Calculated properties

Compound, Symmetry, System, Theory, Remark, Result, measured
open-framework Si (Si24), "Cmcm, #63", -, HSE06, -, calculated smallest direct gap 1.124 eV; hole mass (harmonic mean over directions) 0.293 m_e, "smallest direct gap 1.51 eV (single crystal, optical absorption); Si (Fd-3m): hole mass 0.55 m_e"
Al3 As3 B5 P5, "P3m1, #156", -, N12-SX, -, calculated smallest direct gap 1.085 eV, -
NiAs-type BaO, "P6₃/mmc, #194", (11-20)-plane biaxial strain: -2.4%, GW (G₀W₀@PBEsol), -, calculated smallest direct gap 3.694 eV; median energy of the optical transitions 9.152 eV, "unstrained BaO (NaCl type, Fm-3m): smallest direct gap 3.98 eV (single crystal, 2 K, direct gap at X point)"
ordered In₀.₂Ga₀.₂Al₀.₆Sb, "R3m, #160", "(0001) plane strained biaxially by +3%, remaining dimensions unchanged", rMS-RPBEl, doubtful: the gap is so narrow that the bands may be crossed or inverted, calculated smallest direct gap 0.111 eV, -
H1 Li1 Se1 Zn1, "R-3m, #166", -, M06, -, calculated smallest direct gap 4.316 eV, -
Al3 In3 Se2 Te4, "Cm, #8", (001)-plane biaxial strain: +0.5%, HSE06+D3, -, "calculated smallest direct gap 1.939 eV; energy relative to the unstrained cell 0.220 meV/atom; mean in-plane stress, positive in tension 0.220 GPa", -
CsInHgSe2, Cmme, -, HSEsol+SOC, doubtful: the gap is so narrow that the bands may be crossed or inverted, calculated smallest direct gap 0.136 eV, -
B1 In1 N2, "P3m1, #156", -, HSEsol, -, calculated smallest direct gap 1.860 eV; hole mass (harmonic mean over directions) 0.512 m_e, -
S1 Se4 Te1 W3, "Cm, #8", at 1 gigapascals, optPBE-vdW, -, calculated smallest direct gap 1.551 eV, -
Cl6 Cs2 Ir1 Na1, "Fm-3m, #225", -, LDA, -, calculated smallest direct gap 1.291 eV, -
Br2 Sn1, "Pnma, #62", +1.5% uniaxial strain parallel to [001], GW (G₀W₀@r²SCAN), -, calculated smallest direct gap 3.580 eV, "unstrained Br2 Sn1 (Pnma): band gap 3.4 eV (powder, 300 K, diffuse reflectance)"
alpha-B2O3, P3121, +1.5% uniaxial strain along [0001], HSE06@PBE, -, calculated smallest direct gap 8.761 eV, -
Au1 Cl3, "P2₁/c, #14", at 1 gigapascals, GW (G₀W₀@PBEsol), -, calculated smallest direct gap 2.769 eV, -
ZnY2GeN4, I-42m, -, M11, -, calculated smallest direct gap 8.043 eV, -
Ca3 Ge1 O5, "I4/mcm, #140", -, mBJ, -, calculated smallest direct gap 4.680 eV, -
C17H15NO4, P1, +2% biaxial strain in the (001) plane, B3LYP, -, calculated smallest direct gap 3.704 eV, -